{"compound": "Te (tellurium)", "space_group": "P3₁21", "system": "under +4.5% shear between [0001] and [11̄00]", "method": "HSE03", "calculated smallest direct gap [eV]": 0.664, "E(ε) − E(0) [meV per atom]": 6.026, "shear stress σs [GPa]": 1.216, "lab value": "unstrained Te (P3121): band gap 0.33 eV"}
{"compound": "NaLaSeS", "space_group": "C2/m", "method": "mBEEF", "ΔHf [eV/atom]": -2.02}
{"compound": "Cs₃RbTl₂In₂Te₄", "space_group": "Pm", "method": "HSE06", "calculated band gap [eV]": 1.61}
{"compound": "tetragonal SnTiO₃", "space_group": "P4mm", "method": "PET-OMAD-S (machine-learned potential)", "mean atomic volume [Å³/atom]": 12.8}
{"compound": "GaAlAsSb", "space_group": "R3m", "method": "r²SCAN", "a-axis length [Å]": 4.186, "c-axis length [Å]": 41.04, "density [g/cm³]": 4.694, "average distance from each atom to its closest neighbor [Å]": 2.525}
{"compound": "La₃Fe₂RuCo₆", "space_group": "C2/m", "method": "AM05", "remark": "doubtful: it includes the strain energy of another functional's geometry", "mixing enthalpy with respect to R3̄m LaRuCo₂ and R3̄m LaFeCo₂ [meV per atom]": -1.485}
{"compound": "Ba₂CuAgN", "space_group": "P4/mmm", "method": "r²SCAN", "DOS within ~0.2 eV of EF [states/eV per atom]": 0.521, "isotropically averaged Drude plasma energy [eV]": 3.678, "Drude ħω_p (ab-plane component) [eV]": 3.271, "ωp ∥ c [eV]": 4.381, "⟨ρλ⟩ (orientational average) [10⁻¹⁶ Ω m²]": 19.09, "(ρλ)_ab [10⁻¹⁶ Ω m²]": 24.96}
{"compound": "Cd2BeZnS2Se2", "space_group": "Pm", "method": "r²SCAN", "εs": 9.1}
{"compound": "Ba₂SrIn₂P₄", "space_group": "C2/m", "method": "HSE06", "density [g/cm³]": 4.683, "average distance from each atom to its closest neighbor [Å]": 2.763, "a-axis length [Å]": 16.42, "b lattice parameter [Å]": 4.233, "c-axis length [Å]": 7.745, "conventional unit-cell parameter β [degrees]": 109.4}
{"compound": "TiNbSi₃C₅", "space_group": "P3m1", "method": "SevenNet-0 (machine-learned potential)", "polycrystalline shear modulus in the Voigt-Reuss-Hill approximation [GPa]": 70.93, "Hill-averaged Young's modulus [GPa]": 189.8, "elastic modulus C11 [GPa]": 310.1, "elastic modulus C12 [GPa]": 132.9, "elastic modulus C13 [GPa]": 145.4, "elastic modulus C33 [GPa]": 290.3}
{"compound": "PbMg₃TeSSe₂", "space_group": "Cm", "method": "PBEsol+D3(BJ)", "mean atomic volume [Å³/atom]": 27.0}
{"compound": "Cu₅ZnAl₂", "space_group": "Cmmm", "system": "lattice fixed to that of Ni₅ZnAl₂", "method": "GGA-PBEsol", "calculated band gap [eV]": 0.00}
{"compound": "HfReSn₂S₈", "space_group": "C2/m", "method": "HSE06", "mean atomic volume [Å³/atom]": 23.1}
{"compound": "Rb₂AcYTe₂S₂", "space_group": "P2/m", "method": "DD-RSH-CAM", "calculated band gap [eV]": 3.27}
{"compound": "Zr₃S₂Se₄", "space_group": "R3", "system": "under an applied pressure of 1 GPa", "method": "GFN1-xTB (tight binding)", "remark": "doubtful: it relaxed to a cell whose proportions differ from the given one's by over 8%", "frequency of the lowest Γ-point optical mode (negative values denote imaginary frequencies) [cm⁻¹]": 50.76}
{"compound": "Rh₅Zn", "space_group": "Cmmm", "method": "LDA", "calculated band gap [eV]": 0.00}